Computed values

Calculations on HfC (hafnium carbide) (Fm-3m) (on the lattice of TaC) with SCAN yield a near-Fermi-level density of states (DOS, window half-width ≈ 0.2 eV) of 0.122 states/eV per atom. Calculations on VTi3Si4 (Pmmm) (+0.5% biaxial strain in the (001) plane) with r²SCAN yield a theoretical band gap E_g of 0.00 eV. Calculations on HfSnO4 (P21/c) with PW91 yield a formation energy from the elements of -2.51 eV/atom. Calculations on Li5In4 (P-3m1) (+0.8% uniaxial strain along [11-20]) with r²SCAN yield a unit cell dimension a of 4.747 Å, a lattice parameter c of 8.838 Å, a density of 4.732 g/cc, a distance from In to its farthest first-shell neighbor of 3.509 Å and an avg. transverse strain ε_T of -0.138 %. Calculations on rock-salt VN (Fm-3m) with LDA yield a near-Fermi-level density of states (DOS, window half-width ≈ 0.2 eV) of 0.826 states/eV per atom. Calculations on Cu3Co (Cmmm) with LDA yield a magnetic moment of 0.31 μB per atom. Calculations on rutile magnesium fluoride (-4.5% uniaxial strain along [100], other dimensions held) with HSE06@PBE yield a theoretical lowest direct bandgap of 9.659 eV. When unstrained MgF2 (P42/mnm) is measured, the band gap is 12.4 eV (reflectance). With r²SCAN, we obtain for KLaTi2O6 (I-42m) a conduction-band effective mass of 1.13 m0. Calculations on SbBN2 (Cmm2) with rev-vdW-DF2 yield a formation energy from the elements of 0.24 eV/atom. Calculations on ScHf2TaO8 (I-4) (+1% biaxial strain in the (001) plane) with PBEsol yield a unit cell dimension a of 5.059 Å, a lattice parameter c of 10.22 Å, a density of 9.023 g/cc, an avg. NN distance r_NN of 2.010 Å, a smallest first-neighbour distance of scandium of 2.095 Å and a distance from Sc to its farthest first-shell neighbor of 2.095 Å. With r²SCAN, we obtain for Ba2ZrNbO6 (P4/mmm) (on the lattice of Sr2ZrNbO6) a near-Fermi-level density of states (DOS, window half-width ≈ 0.2 eV) of 0.244 states/eV per atom. With r²SCAN, we obtain for Na4FeO3 (Cc) a magnetic moment of 0.00 μB per atom.